Calculated properties

When the (1 0 1) surface of BaYCo4P4 in P4/mmm (7.0 Å film) is calculated with HSE06 hybrid DFT, the work function is 4.34 eV.
When uranyl chloride in R-3m is calculated with r2SCAN+D3(BJ), the volume per atom is 19.6 Å³ per atom. In the lab, UO2Cl2 (Pnma) shows a volume of 20.99 Å³/atom (diffraction).
When Ti5Nb2 in C2/c is calculated with HSE06 hybrid DFT, the electronic DOS in a window of about ±0.4 eV centered on the Fermi energy is 0.816 states/eV per atom.
We ran HISS on the (0 1 0) surface of Sc4AuSe3 in P2/c (7.7 Å film) and found that its calculated band gap is 0.00 eV.